[MEAM (force field)] trigonal Al2Fe7 in P-3m1, at 6 gigapascals: volume per atom = 11.5 Å³/atom
[r2SCAN+SOC] tetragonal Mo2W2Si7Ge in I4mm, at 1.5 gigapascals: volume per atom = 13.5 Å³/atom
[rVV10] monoclinic bismuth sulfide bromide in P2_1/m, (100) in-plane biaxial strain of +0.8%: volume per atom = 30.8 Å³/atom; vs measured: unstrained BiSBr (Pnma): volume 26.00 Å³/atom (diffraction)
[optB88-vdW] rhombohedral Sn2HfS6 in R-3, at 2 gigapascals: volume per atom = 22.1 Å³/atom
[rev-vdW-DF2] rhombohedral Sn2Pb2SeTe3 in R3m: volume per atom = 32.0 Å³/atom
[LDA] orthorhombic Ga4PSb3 in Cmmm: volume per atom = 21.0 Å³/atom
[r2SCAN] cubic CdLiCl3 in Pm-3m: volume per atom = 27.4 Å³/atom
[LDA] monoclinic Al2ZnSiN4 in Pm: volume per atom = 10.2 Å³/atom
[rVV10] monoclinic ZrSe2Br2 in C2/m, (001) in-plane biaxial strain of -1.2%: volume per atom = 27.5 Å³/atom
[PBEsol+D3(BJ)] tetragonal InSbS2 in P4/mmm: volume per atom = 21.7 Å³/atom
[HSE06] tetragonal TaYAs in I4/mmm: volume per atom = 20.3 Å³/atom
[r2SCAN+D3(BJ)] NaLiAg2HfS4 in P-42m: volume per atom = 24.1 Å³/atom